We ran GGA-PBE on In1 N4 Sc3 (space group Pm-3m, no. 221) (-2.4% (001) biaxial strain) and found that its theoretical density is 5.481 g/cm3, its average distance from each atom to its closest neighbor is 2.231 Å, its shortest Sc–neighbor distance in the first coordination shell is 2.231 Å, its longest Sc bond length in the first coordination shell is 2.326 Å and its strain along the (001) plane normal is 1.758 %. When Ga1 O6 Sr2 Ta1 (space group I4/m, no. 87) is calculated with GGA-PBEsol, the a-axis lattice constant is 5.541 Å, the c-axis length is 7.932 Å, the theoretical density is 7.116 g/cm3 and the average distance from each atom to its closest neighbor is 2.103 Å. Experimentally, it has a = 5.577 Å (X-ray powder diffraction). We ran GGA-PBEsol on Hf1 Si4 Ti3 (space group Pm, no. 6) (uniaxial [001] strain of -1.2%) and found that its density of states within about 0.2 eV of the Fermi energy is 0.284 states/eV per atom, its strain energy is 1.297 meV per atom and its applied uniaxial stress (σ > 0 for tension) is -2.178 GPa. When Cu2 La1 Si2 (space group I4/mmm, no. 139) is calculated with revPBE (remark: doubtful: it includes the strain energy of another functional's geometry), the E_f is -0.57 eV/atom. We ran LDA on Co1 P1 W1 (space group Pnma, no. 62) (3 GPa) and found that its calculated band gap is 0.00 eV. We ran LAK on MoVC2 (space group P-3m1) and found that its cell volume per atom is 10.2 A^3/atom. We ran PBE+D3(BJ) on As1 Be2 Na2 Sb1 (space group P-6m2, no. 187) and found that its electron effective mass is 0.46 m₀. We ran PBE+D3(BJ) on Re1 S2 Se2 Ta1 (space group P-6m2, no. 187) and found that its density of states within about 0.2 eV of the Fermi energy is 0.755 states/eV per atom. We ran PET-OMat-S (machine-learned potential) on Fe2 Hf1 O6 Zn1 (space group R3, no. 146) and found that its C44 is 58.91 GPa, its isotropic Poisson ratio (VRH) is 0.326, its aggregate compressional wave velocity V_P is 6.213 km/s, its S-wave velocity of the polycrystalline material is 3.160 km/s and its Debye temperature (elastic) is 471.5 K. When Cd2 Hg1 Se1 Te2 (space group I-4m2, no. 119) is calculated with PBEsol+D3(BJ) (remark: without LO-TO splitting), the ω_max(Γ) is 189 1/cm. We ran PET-MAD-S 1.6 (machine-learned potential) on Au1 Cu1 Nb2 Si4 (space group P-4m2, no. 115) and found that its cell volume per atom is 14.8 A^3/atom. We ran HSE06@PBE on CsCl-type RbI (space group Pm-3m) and found that its calculated band gap is 4.22 eV. When RbI (Fm-3m) is measured, the band gap is 5.8 eV. We ran MACE-MPA-0+D3(BJ) (machine-learned potential) on As2 Te3 Y4 (space group P-6m2, no. 187) and found that its E_f is -0.93 eV/atom. We ran PET-OMat-S (machine-learned potential) on Fe2 Mg1 O4 (space group I41/amd, no. 141) (uniaxial [100] strain of -0.8%) and found that its cell volume per atom is 11.1 A^3/atom. Experimentally, unstrained Fe2 Mg1 O4 (P4122) has a volume of 9.98 Å³/atom (diffraction). We ran PBE+U on Mn1 Ni1 O6 Sr3 (space group C2/c, no. 15) and found that its a-axis lattice constant is 9.085 Å, its lattice parameter b is 9.682 Å, its c-axis length is 6.759 Å and its lattice angle β of the conventional cell is 93.60 deg. We ran GGA-PBE on Ga1 In1 O4 Zn1 (space group R3m, no. 160) (+2.4% (0001) biaxial strain) and found that its strain along the (0001) plane normal is -2.288 %. We ran MACE-MPA-0 (machine-learned potential) on Al2 Ga1 In1 O6 (space group Cm, no. 8) (+3% (100) biaxial strain) and found that its cell volume per atom is 11.6 A^3/atom. When Ge7 Sn1 (space group R3m, no. 160) (+1.5% (0001) biaxial strain) is calculated with GGA-PBEsol, the a-axis lattice constant is 4.152 Å, the c-axis length is 39.89 Å, the theoretical density is 5.244 g/cm3, the average distance from each atom to its closest neighbor is 2.484 Å, the shortest Sn–neighbor distance in the first coordination shell is 2.588 Å and the longest Sn bond length in the first coordination shell is 2.645 Å. We ran GGA-PBEsol on Ge1 Si1 (space group Cm, no. 8) and found that its d_min(Si–any atom) is 2.353 Å. When Ge1 Ru1 Sc1 (space group P-62m, no. 189) (-2.4% (0001) biaxial strain) is calculated with PET-OMat-S (machine-learned potential), the cell volume per atom is 16.3 A^3/atom. When MnPTe3 (space group C2/m) (-2% biaxial strain in the (001) plane) is calculated with rev-vdW-DF2, the magnetic moment is 0.00 Bohr magnetons per atom. When Br1 Cl1 Tl2 (space group P4/mmm, no. 123) is calculated with GGA-PBE, the E_f is -1.01 eV/atom. We ran GGA-PBEsol on Mo2 N3 W1 (space group P-6m2, no. 187) (uniaxial [0001] strain of -3%) and found that its cell volume per atom is 9.7 A^3/atom. We ran rev-vdW-DF2 on Ge1 O6 Si1 W1 (space group P2, no. 3) (+1.6% (010) biaxial strain) and found that its cell volume per atom is 17.1 A^3/atom. When Co2 Ni2 Si7 W1 (space group R3m, no. 160) (-1% (0001) biaxial strain) is calculated with GFN1-xTB (tight binding) (remark: doubtful: it relaxed to a cell whose proportions differ from the given one's by over 8%), the strain energy is 1.649 meV per atom and the average in-plane stress (tensile positive) is -1.809 GPa. We ran GGA-PBE on CdZn2S3 (space group P3m1) (+1.6% biaxial strain in the (0001) plane) and found that its electron effective mass is 0.16 m₀. When Ga1 In1 O6 Sc2 (space group Cm, no. 8) (Cm chemical order, 29% hetero-pairs) is calculated with HSE (remark: doubtful: the cell's symmetry or starting geometry may have kept it from a lower structure), the calculated band gap is 4.64 eV. We ran r2SCAN+D3(BJ)-ATM on Ca1 O6 Sr1 Ti2 (space group I-42m, no. 121) (-3.6% (001) biaxial strain) and found that its lowest q = 0 optical phonon frequency ν_opt (minus sign if imaginary) is -136.3 1/cm, its mean clamped-ion dielectric constant is 5.631, its orientationally averaged refractive index in the long-wavelength limit is 2.373 and its optical anisotropy Δn (n_e − n_o) is -0.048. We ran GGA-PBE on Mn3GaN (space group Pm-3m) (spins alternating (111) planes) (remark: doubtful: it includes the strain energy of another functional's geometry) and found that its total energy relative to the ferromagnetically initialized calculation is -17.92 meV per Mn atom. We ran r²SCAN on As3 Cu1 Mg4 (space group P-6m2, no. 187) (6 GPa) and found that its density of states within about 0.2 eV of the Fermi energy is 0.227 states/eV per atom. We ran GGA-PBEsol on Co4 Ge1 Si3 (space group Pmc21, no. 26) and found that its E_f is -0.53 eV/atom. When Bi1 O6 Pb2 Y1 (space group Fm-3m, no. 225) is calculated with PW91, the calculated direct band gap is 1.943 eV.